{"formula": "Li4InTcO6", "sg": "C2", "xc": "r²SCAN", "energy above hull [meV/atom]": 59, "cohesive energy [eV/atom]": 4.60, "density [g/cm³]": 4.79}
{"formula": "rhombohedral NpB2C", "sg": "R-3m, no. 166", "xc": "r²SCAN", "largest spin moment within a sphere [μB]": 3.07, "expt.": "ordered moment = 1.05 μB (for Np, 4 K, 237Np Mössbauer spectroscopy)"}